Computed values

When Rh2MnSi (space group Fm-3m) is calculated with r²SCAN, the largest atomic moment is 3.82 μB, the magnetisation is 1.11 T, the size of the spin polarisation at Fermi level is 85 % and the lead of parallel spins over the best other order is 50 meV per magnetic atom. We ran GGA-PBE on La2Co2As (space group R-3m) and found that its largest atomic moment is 1.28 μB, its magnetisation is 0.00 T, its size of the spin polarisation at Fermi level is 0.0 % and its lead of parallel spins over the best other order is -5 meV per magnetic atom. When ordered CrSe0.75S0.25 (space group P2) is calculated with r²SCAN, the largest atomic moment is 3.40 μB, the magnetisation is 0.00 T and the lead of parallel spins over the best other order is -19 meV per magnetic atom. We ran r2SCAN+U on CoSO4 (space group Pnma) and found that its largest atomic moment is 2.61 μB, its magnetisation is 0.00 T and its lead of parallel spins over the best other order is -6 meV per magnetic atom. Measurements on it find an ordered moment of 3.8 μB (β, for Co, 4.2 K). We ran r2SCAN+rVV10 on VTcI6 (space group P42/m) and found that its largest atomic moment is 2.35 μB, its magnetisation is 0.00 T and its lead of parallel spins over the best other order is -151 meV per magnetic atom. We ran GGA-PBE on cryolite-type Na3FeF6 and found that its largest atomic moment is 3.92 μB, its magnetisation is 0.00 T and its lead of parallel spins over the best other order is -1 meV per magnetic atom. When CrWO4 (space group C2/m) is calculated with r2SCAN+U, the largest atomic moment is 2.39 μB, the magnetisation is 0.00 T and the lead of parallel spins over the best other order is -21 meV per magnetic atom. When AgMoF6 (space group P42/mcm) is calculated with r2SCAN+U (remark: the magnetic order is undecided), the largest atomic moment is 0.54 μB, the magnetisation is 0.10 T and the lead of parallel spins over the best other order is -0.1 meV per magnetic atom. When Gd2ZrPt5Se (space group I4/mmm) is calculated with r²SCAN, the largest atomic moment is 7.03 μB, the magnetisation is 0.00 T and the size of the spin polarisation at Fermi level is 0.0 %. We ran GGA-PBEsol on NaFeO3 (space group R-3) and found that its largest atomic moment is 1.98 μB, its magnetisation is 0.00 T and its lead of parallel spins over the best other order is -178 meV per magnetic atom. When Bi2CuO4 (space group C2/c) is calculated with r²SCAN, the largest atomic moment is 0.62 μB, the magnetisation is 0.00 T and the lead of parallel spins over the best other order is -13 meV per magnetic atom. Measurements on Bi2CuO4 (P4/ncc) find an ordered moment of 0.85 μB (for Cu, by neutron diffraction). When LiPuO3 (space group P63/mmc) is calculated with r²SCAN, the largest atomic moment is 2.94 μB, the magnetisation is 0.00 T and the lead of parallel spins over the best other order is -6.4 meV per magnetic atom. We ran r²SCAN on EuRhH3 (space group Pm-3m) and found that its largest atomic moment is 6.69 μB, its magnetisation is 1.58 T, its size of the spin polarisation at Fermi level is 76 % and its lead of parallel spins over the best other order is 4 meV per magnetic atom. We ran PBE+U on FeSbOF6 (space group Cc) and found that its largest atomic moment is 3.95 μB, its magnetisation is 0.00 T and its lead of parallel spins over the best other order is -24 meV per magnetic atom. We ran r2SCAN+rVV10 on BaCrSe3 (space group P21) (remark: the magnetic order is undecided) and found that its largest atomic moment is 2.89 μB, its magnetisation is 0.25 T and its lead of parallel spins over the best other order is 0.0 meV per magnetic atom. When PbRuO3 (space group Imma) is calculated with r²SCAN, the largest atomic moment is 1.09 μB, the magnetisation is 0.37 T, the size of the spin polarisation at Fermi level is 83 % and the lead of parallel spins over the best other order is 17 meV per magnetic atom. We ran r²SCAN on EuCo2Si2 (space group I4/mmm) and found that its largest atomic moment is 6.65 μB, its magnetisation is 1.05 T, its size of the spin polarisation at Fermi level is 47 % and its lead of parallel spins over the best other order is 2 meV per magnetic atom. We ran r²SCAN on UMnB4 (space group Cmmm) and found that its largest atomic moment is 1.69 μB, its magnetisation is 0.00 T and its size of the spin polarisation at Fermi level is 0.0 %. We ran r2SCAN+U on ScCrV2O6 (space group R3) and found that its largest atomic moment is 2.43 μB, its magnetisation is 0.00 T and its lead of parallel spins over the best other order is -8.5 meV per magnetic atom. When ScWO4 (space group Pnc2) is calculated with r2SCAN+U, the largest atomic moment is 0.39 μB, the magnetisation is 0.00 T and the lead of parallel spins over the best other order is -5 meV per magnetic atom. When GdC4 (space group Immm) is calculated with r²SCAN (remark: the magnetic order is undecided), the largest atomic moment is 6.94 μB, the magnetisation is 0.00 T, the size of the spin polarisation at Fermi level is 0.0 % and the lead of parallel spins over the best other order is -1 meV per magnetic atom. We ran r2SCAN+U on CoF4 (space group I41/a) and found that its largest atomic moment is 2.29 μB, its magnetisation is 0.56 T and its lead of parallel spins over the best other order is 5 meV per magnetic atom. When Mn2MoO5 (space group I41/amd) is calculated with r²SCAN, the largest atomic moment is 4.08 μB, the magnetisation is 0.00 T and the lead of parallel spins over the best other order is -80 meV per magnetic atom. We ran r²SCAN on LiV5O8 (space group R-3m) and found that its largest atomic moment is 1.53 μB, its magnetisation is 0.00 T and its lead of parallel spins over the best other order is -36.4 meV per magnetic atom. We ran HSE06 on NaLaTiReO6 (space group P21) and found that its largest atomic moment is 1.35 μB, its magnetisation is 0.00 T and its lead of parallel spins over the best other order is -64 meV per magnetic atom. We ran r²SCAN on W2MnB2 (space group Immm) and found that its largest atomic moment is 1.98 μB, its magnetisation is 0.45 T, its size of the spin polarisation at Fermi level is 3 % and its lead of parallel spins over the best other order is 33 meV per magnetic atom. We ran r²SCAN on ThVB4 (space group Cmmm) and found that its largest atomic moment is 0.99 μB, its magnetisation is 0.00 T, its size of the spin polarisation at Fermi level is 0.0 % and its lead of parallel spins over the best other order is -58 meV per magnetic atom. When VO2 (space group P-62c) is calculated with r2SCAN+U, the largest atomic moment is 0.78 μB, the magnetisation is 0.20 T and the lead of parallel spins over the best other order is 10 meV per magnetic atom. We ran r²SCAN on Au2MnAl (space group P4/mmm) and found that its largest atomic moment is 4.08 μB, its magnetisation is 0.00 T, its size of the spin polarisation at Fermi level is 0.0 % and its lead of parallel spins over the best other order is -173 meV per magnetic atom. Measurements on Au2MnAl (Fm-3m) find a saturation magnetisation of 0.406 T (0 K). We ran r²SCAN on YbYAs (space group I4/mmm) and found that its largest atomic moment is 0.30 μB, its magnetisation is 0.09 T, its size of the spin polarisation at Fermi level is 60 % and its lead of parallel spins over the best other order is 3 meV per magnetic atom. When Rb2FeF6 (space group C2/m) is calculated with r2SCAN+U (remark: the magnetic order is undecided), the largest atomic moment is 3.29 μB, the magnetisation is 0.33 T and the lead of parallel spins over the best other order is 0.0 meV per magnetic atom. When AgCaCrF6 (space group P-31c) is calculated with r2SCAN+U (remark: the magnetic order is undecided), the largest atomic moment is 2.42 μB, the magnetisation is 0.28 T and the lead of parallel spins over the best other order is 0.0 meV per magnetic atom.